{"formula": "C", "sg": "Fd-3m", "xc": "MACE-MPA-0 (machine-learned potential)", "remark": "without LO-TO splitting", "highest zone-center phonon [cm-1]": 1161, "expt.": "highest zone-centre phonon 1332 cm⁻¹ (diamond, single crystal, Raman)"}
{"formula": "B2 RuAl", "sg": "#221", "case": "+1% biaxial strain in the (111) plane", "xc": "PET-MAD-S 1.6 (machine-learned potential)", "remark": "without LO-TO splitting", "highest zone-center phonon [cm-1]": 327}
{"formula": "PtCo3Si4", "sg": "#38", "xc": "MACE-MPA-0 (machine-learned potential)", "remark": "without LO-TO splitting", "highest zone-center phonon [cm-1]": 368}
{"formula": "HfTaO4", "sg": "#14", "xc": "MACE-MPA-0 (machine-learned potential)", "remark": "without LO-TO splitting", "highest zone-center phonon [cm-1]": 601}
{"formula": "InGa2AlAs4", "sg": "#115", "xc": "PBE+D3(BJ)", "remark": "without LO-TO splitting", "highest zone-center phonon [cm-1]": 371}
{"formula": "Ga7P3Sb4", "sg": "R3m", "xc": "PET-OMat-S (machine-learned potential)", "remark": "without LO-TO splitting", "highest zone-center phonon [cm-1]": 339}
{"formula": "ω-Zr", "sg": "P6/mmm", "xc": "rev-vdW-DF2", "remark": "without LO-TO splitting", "highest zone-center phonon [cm-1]": 144}
{"formula": "Mg3CdZn2O6", "sg": "#8", "xc": "MACE-MPA-0 (machine-learned potential)", "remark": "without LO-TO splitting", "highest zone-center phonon [cm-1]": 584}
{"formula": "CaCd2P2", "sg": "P-3m1", "xc": "PET-OMAD-S (machine-learned potential)", "remark": "without LO-TO splitting", "highest zone-center phonon [cm-1]": 249}
{"formula": "CdSnHg2Te4", "sg": "#47", "xc": "PET-MAD-S 1.6 (machine-learned potential)", "remark": "without LO-TO splitting", "highest zone-center phonon [cm-1]": 116}
{"formula": "rock-salt TiN", "sg": "#225", "case": "at 3 GPa", "xc": "GGA-PBEsol", "remark": "without LO-TO splitting", "highest zone-center phonon [cm-1]": 548}
{"formula": "β1-Ni3Si", "case": "+1% biaxial strain in the (001) plane", "xc": "AM05", "remark": "without LO-TO splitting", "highest zone-center phonon [cm-1]": 337}
{"formula": "LaPb2TaO6", "sg": "#148", "xc": "SevenNet-l3i5+D3(BJ) (machine-learned potential)", "remark": "without LO-TO splitting", "highest zone-center phonon [cm-1]": 739}
{"formula": "CdZnSn2O6", "sg": "#146", "xc": "GGA-PBE", "remark": "without LO-TO splitting", "highest zone-center phonon [cm-1]": 579}
{"formula": "VMoSe5", "sg": "#107", "xc": "PET-OMAD-S (machine-learned potential)", "remark": "without LO-TO splitting", "highest zone-center phonon [cm-1]": 342}
{"formula": "MnFe6Pt", "sg": "#123", "xc": "PET-OMat-S (machine-learned potential)", "remark": "without LO-TO splitting", "highest zone-center phonon [cm-1]": 290}
{"formula": "quartz (SiO2)", "sg": "#152", "case": "-1% biaxial strain in the (0001) plane", "xc": "GGA-PBEsol", "remark": "without LO-TO splitting", "highest zone-center phonon [cm-1]": 1138, "expt.": "unstrained SiO2 (P3221): highest zone-centre phonon 1157 cm⁻¹ (1.5 K, infrared reflectivity fit)"}
{"formula": "CdSbS2Br", "sg": "#12", "xc": "GGA-PBEsol", "remark": "without LO-TO splitting", "highest zone-center phonon [cm-1]": 309}
{"formula": "GaTe", "case": "nanosheet, +0.75% biaxial strain in its plane", "xc": "PET-OMat-S (machine-learned potential)", "remark": "without LO-TO splitting", "highest zone-center phonon [cm-1]": 266}
{"formula": "wurtzite CdSe", "sg": "P63mc", "case": "+1.5% shear strain between [11-20] and [1-100]", "xc": "GGA-PBEsol", "remark": "without LO-TO splitting", "highest zone-center phonon [cm-1]": 190}
{"formula": "α-Li2O", "case": "+2% biaxial strain in the (111) plane", "xc": "PBE+D3(BJ)", "remark": "without LO-TO splitting", "highest zone-center phonon [cm-1]": 547, "expt.": "unstrained Li2O (antifluorite, Fm-3m): highest zone-centre phonon 520 cm⁻¹ (powder, Raman spectroscopy)"}
{"formula": "Ag2AuSn", "sg": "Pm", "xc": "MACE-MPA-0 (machine-learned potential)", "remark": "without LO-TO splitting", "highest zone-center phonon [cm-1]": 127}
{"formula": "Al4P2AsSb", "sg": "#25", "case": "-1.5% uniaxial strain along [001]", "xc": "SevenNet-0 (machine-learned potential)", "remark": "without LO-TO splitting", "highest zone-center phonon [cm-1]": 383}
{"formula": "TiO2", "sg": "#62", "xc": "r²SCAN", "remark": "without LO-TO splitting", "highest zone-center phonon [cm-1]": 1015, "expt.": "TiO2 (rutile, P42/mnm): highest zone-centre phonon 826 cm⁻¹ (B2g, highest Raman-active mode)"}